Q: What does RS-DDH give for InTaO4 (C2/m) (-0.75% uniaxial strain along [010])?
A: The theoretical minimum vertical band gap is 6.531 eV.

Q: What does optB86b-vdW give for MgPb3Sn2Te6 (No. 12)?
A: The theoretical minimum vertical band gap is 0.606 eV.

Q: What does r2SCAN give for SrGaSb (No. 156)?
A: The theoretical minimum vertical band gap is 0.709 eV.

Task: estimate the HSE06 result for PbO2 (lead dioxide) (No. 58) (pressurized to 4.5 GPa).
Answer: theoretical minimum vertical band gap 0.735 eV

Task: estimate the r²SCAN+D3(BJ) result for ordered Ga0.25Al0.75N (No. 166).
Answer: theoretical minimum vertical band gap 4.634 eV
As measured, Ga0.25Al0.75N (alloy, wurtzite, P63mc) has a band gap of 5.25 eV (film, 300 K, deep-UV photoluminescence).

Task: estimate the revPBE0 result for RbY2TlSe4 (No. 187).
Answer: theoretical minimum vertical band gap 4.060 eV

Q: What does DD-r²SCANH give for ZnBeSe2 (No. 122)?
A: The theoretical minimum vertical band gap is 4.078 eV.

Q: What does PBEsol give for SnGeHfO6 (P312)?
A: The theoretical minimum vertical band gap is 1.726 eV.

Q: What does DD-RSH-CAM give for Cu2B2S3Se (No. 5) (-1% (001) biaxial strain)?
A: The theoretical minimum vertical band gap is 2.880 eV.

Task: estimate the HSEsol result for B5P3Sb2 (R3m) (+2% biaxial strain in the (0001) plane).
Answer: theoretical minimum vertical band gap 1.603 eV

Task: estimate the PBEsol result for Cs2Cd3Zr2S8 (No. 2).
Answer: theoretical minimum vertical band gap 2.589 eV

Task: estimate the HSE06 result for Ba2AgAuO4 (No. 12) ([100], [001] shear strain component = +2.25%).
Answer: theoretical minimum vertical band gap 2.308 eV, strain energy Es 0.932 meV/atom and shear component of the stress tensor 0.734 GPa